Computed values

1. NaSn2I5 (space group Pbam): HSE06+D3 calculated Eg 2.34 eV
2. 2H-CuInO2 (space group P63/mmc): r²SCAN calculated Eg 0.67 eV
3. La2GeS (space group R-3m): HSE calculated Eg 0.00 eV
4. BaTmCuS3 (space group P21/m): HSE (remark: 4f levels left out) calculated Eg 1.69 eV
5. Pb8Tb18NiI18 (space group P-3m1): HSE (remark: 4f levels left out) calculated Eg 0.00 eV
6. Ba2WMoO8 (space group I-4): r²SCAN calculated Eg 4.62 eV
7. CuSbSe (space group Cm): r²SCAN (remark: without spin-orbit coupling) calculated Eg 0.06 eV
8. Lu2SeS2 (space group Pbcn): HSE calculated Eg 2.70 eV
9. Rb2VSe3 (space group Fmmm): r2SCAN+rVV10 calculated Eg 0.82 eV
10. Cs3CuSi4 (space group P-4m2): HSE calculated Eg 1.20 eV
11. Sr7Ag2O12 (space group R32): HSE calculated Eg 2.28 eV
12. Ca3ZnO4 (space group P3121): HSE calculated Eg 4.36 eV
13. AgCu2TaSe4 (space group P-42m): r²SCAN calculated Eg 1.74 eV
14. ThZr2O6 (space group C2/m): HSE calculated Eg 6.18 eV
15. TlBr2Cl (space group Pnna): HSE calculated Eg 2.20 eV
16. KTiTaO5 (space group Pnma): HSE calculated Eg 4.82 eV
17. MgCoTi2O6 (space group R3): HSE calculated Eg 4.05 eV
18. Rb3Ca2F7 (space group I4/mmm): DD-RSH-CAM with spin-orbit coupling calculated Eg 12.48 eV
19. Ag16Cd8Ge7RuS32 (space group P1): r2SCANh calculated Eg 1.25 eV
20. GaAlF6 (space group R-3): DD-r2SCANH with spin-orbit coupling calculated Eg 13.12 eV
21. Cs3Na2CuAs2 (space group P63/mmc): HSE calculated Eg 1.02 eV
22. NaAg2SbO4 (space group P4122): HSE calculated Eg 1.49 eV
23. Zn3WN4 (space group P63mc), start: r²SCAN: GW (G₀W₀@r2SCAN) calculated Eg 3.88 eV [measured: Zn3WN4 (Pmn21): band gap 4.0 eV (powder, diffuse reflectance)]
24. Ti3Si21N32 (space group P-6): HSE calculated Eg 3.19 eV
25. OsSi2P4 (space group P21): DD-r2SCANH with spin-orbit coupling calculated Eg 1.42 eV
26. NaLiSrGeO4 (space group I-4): HSE calculated Eg 5.65 eV
27. LiCu5Mg3Zn4Al4Se16 (space group P1): HSE calculated Eg 1.92 eV
28. MgNiIn4Al4F30 (space group P-1): HSE calculated Eg 3.72 eV
29. Nd2HfBO2N3 (space group Pnma): r²SCAN (remark: 4f levels left out) calculated Eg 1.34 eV
30. NdTaO4 (space group I41/a): GW (G₀W₀@r2SCAN) (remark: 4f levels left out) calculated Eg 6.96 eV
31. V6B12H (space group P-62m), no spin: r²SCAN calculated Eg 0.00 eV
32. Ta8N13 (space group C2/m): r²SCAN calculated Eg 0.51 eV